Calculated properties

CsK2MnH6 in I4/mmm by r2SCAN meta-GGA => largest atomic moment 1.60 μB, magnetisation 0.00 T, lead of parallel spins over the best other order -6 meV per magnetic atom
Cs2NiI4 in Cmcm by r2SCAN+rVV10 => largest atomic moment 1.41 μB, magnetisation 0.00 T, lead of parallel spins over the best other order -21 meV per magnetic atom
NaCuNiF6 in P21 by r2SCAN+U => largest atomic moment 1.61 μB, magnetisation 0.00 T, lead of parallel spins over the best other order -146.3 meV per magnetic atom
tetragonal Al4GdLu2Sc in P4/mmm by r2SCAN meta-GGA => largest atomic moment 7.28 μB, magnetisation 0.49 T, size of the spin polarisation at Fermi level 15 %, lead of parallel spins over the best other order 2.3 meV per magnetic atom
trigonal BaCaFe4O8 in P-31m by r2SCAN meta-GGA => largest atomic moment 3.47 μB, magnetisation 0.00 T, lead of parallel spins over the best other order -451 meV per magnetic atom
MnFeO3 in R-3 by r2SCAN meta-GGA => largest atomic moment 3.62 μB, magnetisation 0.24 T, size of the spin polarisation at Fermi level 100 %, lead of parallel spins over the best other order -218 meV per magnetic atom
BaCr2F6 in I4122 by r2SCAN+U => largest atomic moment 3.02 μB, magnetisation 0.00 T, lead of parallel spins over the best other order -96 meV per magnetic atom
hexagonal CoLuSi in P-62m by r2SCAN meta-GGA => largest atomic moment 1.52 μB, size of the spin polarisation at Fermi level 11 %
perovskite F3KNi in Pm-3m by r2SCAN+U+rVV10 => largest atomic moment 1.73 μB, magnetisation 0.00 T, lead of parallel spins over the best other order -75.7 meV per magnetic atom; vs measured: ordered moment 2.2 μB (perovskite, for Ni)
trigonal EuH2O2 in P-3m1 by r2SCAN+rVV10 (remark: the magnetic order is undecided) => largest atomic moment 6.70 μB, magnetisation 1.34 T, size of the spin polarisation at Fermi level 93 %, lead of parallel spins over the best other order 4 meV per magnetic atom
spinel Co2TiO4 in Fd-3m by r2SCAN+U+rVV10 => largest atomic moment 2.61 μB, magnetisation 0.94 T, lead of parallel spins over the best other order 2 meV per magnetic atom; vs measured: Co2TiO4 (alloy, Fd-3m): ordered moment 2.11 μB (for Co, 1.6 K, neutron powder diffraction)
NbVB in Cmcm by r2SCAN meta-GGA (remark: the magnetic order is undecided) => largest atomic moment 0.27 μB, magnetisation 0.00 T, size of the spin polarisation at Fermi level 0.0 %, lead of parallel spins over the best other order 0.0 meV per magnetic atom